Q: What does optB86b-vdW give for Ge3Si7 (space group Imm2) (+1.6% biaxial strain in the (001) plane)?
A: The calculated band gap is 0.24 eV.
In experiments on Si0.7Ge0.3 (alloy, amorphous), the optical gap is 1.5 eV (film, hydrogenated (a-SiGe:H), Tauc plot).

Q: What does HSE06@PBE give for Cd2In3AlO8 (space group R-3m)?
A: The calculated band gap is 2.66 eV.

Q: What does rSCAN give for 1T-HfSe2 (space group P-3m1) (+0.8% uniaxial strain along [11-20])?
A: The calculated band gap is 0.57 eV.
When unstrained HfSe2 (P-3m1) is measured, the band gap is 1.31 eV (20 K, transmittance and thermoreflectance).

Task: estimate the PBE result for B2 iron monoaluminide (+1.6% biaxial strain in the (001) plane).
Answer: calculated band gap 0.00 eV
In the lab, unstrained FeAl (Pm-3m) shows a band gap of 0 eV (metallic, no gap).

Task: estimate the WC result for cubic potassium manganese trifluoride.
Answer: calculated band gap 2.27 eV

Q: What does GW (G0W0 from PBE) give for CdHgZnS3 (space group P3m1)?
A: The calculated band gap is 0.91 eV.

Task: estimate the LDA (VWN) result for AlInGa2O6 (space group R3).
Answer: calculated band gap 2.61 eV

Q: What does HSE06@PBE give for Al4Sb3P (space group P-43m) (P-43m order)?
A: The calculated band gap is 1.44 eV.